Calculated properties

According to PBEsol, CuLaNiSc [Amm2, #38] has a calculated energy gap of 0.0 eV.
At the HSE06 level, Ir<sub>3</sub>RhSr<sub>2</sub> [R-3m, #166] shows a calculated energy gap of 0.0 eV.
At the N12-SX level, Br<sub>4</sub>InNa<sub>2</sub>Tl [P2/m, #10] (ε = +3% along [100], all other strain components zero) shows a calculated energy gap of 3.5 eV.
According to evGW0@r2SCAN, BiCuO2 [P63/mmc] has a calculated energy gap of 1.0 eV.
At the MS2 level, GeMo [Pm-3m, #221] shows a calculated energy gap of 0.0 eV.
According to HSE06, Mo<sub>7</sub>Rh [P4/mmm, #123] has a calculated energy gap of 0.0 eV.
According to HSEsol, NbZr2C [Cmcm] (+3% biaxial strain in the (010) plane) has a calculated energy gap of 0.0 eV.
At the HSE06 level, FrAu2CuSe2 [C2/m] (+1% uniaxial strain along [010]) shows a calculated energy gap of 2.2 eV.
According to LDA, AuCsHgTe<sub>2</sub> [Cmme, #67] has a calculated energy gap of 0.6 eV.
At the PBEsol+DMFT level, NbTa<sub>2</sub>W<sub>5</sub> [P-4m2, #115] shows a calculated energy gap of 0.0 eV.
According to HSE06, CdMg<sub>2</sub>O<sub>4</sub>Zn [Cm, #8] ((001) plane strained biaxially by -0.5%) has a calculated energy gap of 3.0 eV.
According to DD-r2SCANH, RbKBaSrCl6 [R3] has a calculated energy gap of 8.8 eV.
According to r2SCAN, LiO (lithium peroxide) [P-6m2, #187] (at 4 GPa) has a calculated energy gap of 2.3 eV. In the lab, LiO (P63/mmc) at ambient pressure shows an optical gap of 3.0 eV (powder, 295 K, UV/Vis diffuse reflectance).
At the AM05 level, Cu2CdSiS4 [Pmn21] (at 2.5 GPa) shows a calculated energy gap of 1.4 eV. Experiment gives Cu2CdSiS4 (orthorhombic, Pmn21) at ambient pressure a band gap of 2.45 eV.
At the r2SCAN0 level, Al3PAs2 [Imm2] shows a calculated energy gap of 3.0 eV.
At the HSE06 level, AuNi<sub>7</sub> [Fm-3m, #225] shows a calculated energy gap of 0.0 eV.
According to PBEsol, BaCdOS [P6<sub>3</sub>mc, #186] has a calculated energy gap of 1.9 eV.
At the DD-r2SCANH+SOC level, O<sub>7</sub>P<sub>2</sub>Te<sub>2</sub> [C2/m, #12] shows a calculated energy gap of 3.5 eV.
At the HSE06 level, Cd<sub>5</sub>S<sub>4</sub>Se<sub>2</sub>Zn [Cm, #8] shows a calculated energy gap of 1.9 eV.
At the PBE0 level, AlNbO<sub>6</sub>Pb<sub>2</sub> [P4/mmm, #123] shows a calculated energy gap of 2.5 eV.
At the PBEsol level, AuK<sub>3</sub>Se<sub>2</sub> [R-3c, #167] shows a calculated energy gap of 2.1 eV.
According to TPSSh, GaIn<sub>2</sub>N<sub>4</sub>Y [P3m1, #156] has a calculated energy gap of 1.2 eV.
At the LDA level, HgGeSb2 [R-3m] (on the lattice of InGeSb2) shows a calculated energy gap of 0.0 eV.
At the HSE06 level, As<sub>3</sub>GaIn<sub>4</sub>Sb<sub>2</sub> [R3m, #160] (at 3 GPa) shows a calculated energy gap of 0.0 eV.